crystal; symmetry; system; theory; remark; V/N [Å^3/atom]; experiment
Mg2HgZn2Se5; R3m; +3% uniaxial strain along [11-20]; DFT-HSE06; -; 25.9; -
Ca2AgCd; P4/mmm, tetragonal; -; DFT (LDA); -; 24.1; -
RbGaH4; F-43m, cubic; -; DFT-r2SCAN; -; 17.9; -
ZrGaAl2; I4/mmm; at 5 GPa; MACE-MPA-0 (machine-learned potential); -; 16.4; -
LiCdInSe3; P1, triclinic; -; DFT-HSE06; -; 27.2; -
NaTlI2; R3m, rhombohedral; -; PET-MAD-S 1.6 (machine-learned potential); -; 38.7; -
SrGa2O4; C2, monoclinic; -; MS-B86bl; -; 15.1; SrGa2O4 (P21/c): volume = 14.42 Å³/atom (diffraction)
Ga2SeTe2; Imm2, orthorhombic; -; PET-MAD-S 1.6 (machine-learned potential); -; 30.0; -
TaMnIrAl; F-43m, cubic; uniaxial strain ∥ [111]: -0.75%; optPBE-vdW; -; 14.3; -
LaZrBiO6; P312, trigonal; -; DFT-r2SCAN; -; 15.2; -
Ti6PdCd; Pm-3, cubic; -; DFT-r2SCAN; -; 16.7; -
Sc2Pd2LiAu; Amm2, orthorhombic; -; DFT-PBEsol; -; 16.8; -
AlGeTe3; P-31m; -; rVV10; -; 30.8; -
GeGaSbS; P3m1, trigonal; -; r2SCAN+D3(BJ)-ATM; -; 26.0; -
K3PS3; R3m, rhombohedral; -; SevenNet-l3i5 (machine-learned potential); -; 29.9; -
Nb2Hf2GeSi; P4mm, tetragonal; -; DFT-r2SCAN; -; 17.8; -
Cd4Hg2Se2TeS3; C2, monoclinic; 4 GPa; DFT-r2SCAN; -; 26.4; -
TiSiO4; I-4; -1% biaxial strain in the (001) plane; rigid-ion Morse (force field); -; 19.9; -
NiBiIn4; P4/mmm, tetragonal; -; BEEF-vdW; -; 27.3; -
Hf2GaN; P63/mmc, hexagonal; -; DFT-HSE06; -; 15.4; -
BaCoNiP2; I-4m2, tetragonal; -; DFT-r2SCAN; -; 18.1; -
CNH6F; R3m, rhombohedral; biaxial ε∥ = +0.5%, (0001) plane; rVV10; -; 8.4; -
KRbLaYS4; P2/m, monoclinic; -; DFT (LDA); -; 26.5; -
Ca2SnGeSe4; P2/m, monoclinic; biaxial ε∥ = -2.25%, (001) plane; DFT (LDA); -; 23.8; -
Be5CdTe6; P31m; -; r2SCAN+D3(BJ)-ATM+SOC; -; 24.1; -
VMoTaO6; P42nm, tetragonal; -; DFT-PBEsol; not the ground state; 11.0; -
NiSnO2; P63/mmc, hexagonal; -; DFT (LDA); "not the ground state; doubtful"; 12.1; -
Ag2Pt5; I4/mmm, tetragonal; -; DFT-r2SCAN; -; 15.8; -
GaAs; P42/mnm, tetragonal; -; PBEsol0+SOC; -; 23.5; GaAs (F-43m): volume = 22.59 Å³/atom (diffraction)
CaAg3Zn2; Cmmm, orthorhombic; -; DFT-r2SCAN; -; 19.1; -
Na4Hg4Te3Se; Cm, monoclinic; -; DFT-r2SCAN; -; 32.3; -
TiTaInC; P63mc, hexagonal; -; DFT-r2SCAN; -; 15.2; -